First-principles data

InBP2 (P-4m2, No. 115) by DFT (PBEsol) (remark: without LO-TO splitting) → maximum zone-center phonon frequency (no LO-TO splitting) 637 1/cm
CsCl-type MgPd (Pm-3m, No. 221) by r2SCAN meta-GGA → lattice parameter a 3.155 angstrom, mass density 6.915 g/cm3, ⟨dNN⟩ 2.732 angstrom, minimum first-shell coordination distance d_min of Pd 2.732 angstrom, longest Pd–neighbour distance in the first coordination sphere 2.732 angstrom [expt.: a = 3.16 Å (diffraction)]
TiMoS4 (P-6m2, No. 187) by GFN1-xTB (tight binding) (remark: doubtful: it relaxed to a cell whose proportions differ from the given one's by over 8%; without LO-TO splitting) → maximum zone-center phonon frequency (no LO-TO splitting) 395 1/cm
SnSi2O6 (C2, No. 5) by MACE-MPA-0 (machine-learned potential) → formation energy per atom -2.47 eV atom⁻¹